formula & symmetry & case & measured & functional & remark & result \\
\hline
In$_{2}$Ga$_{2}$Se$_{3}$Te & P3m1, no. 156 & - & - & PBE+D3(BJ) & doubtful: the gap is so narrow that the bands may be crossed or inverted & calculated smallest direct gap 0.108 eV \\
In$_{4}$AlAs$_{3}$Sb$_{2}$ & Cm, no. 8 & - & - & DFT (PBE) & - & calculated band gap 0.00 eV \\
zinc-blende aluminium arsenide & F$\bar{4}$3m, no. 216 & under 3 GPa pressure & AlAs (F-43m) at ambient pressure: static permittivity = 10.06 (300 K, derived from the measured refractive index) & DFT (LDA) & - & static permittivity 11.2 \\
tetragonal lead(II) titanate & - & +1.5% equibiaxial strain in (001) & unstrained PbTiO3 (P4mm): volume = 12.68 Å³/atom (298 K, diffraction) & DFT (PBEsol) & - & volume 12.5 Å³/atom \\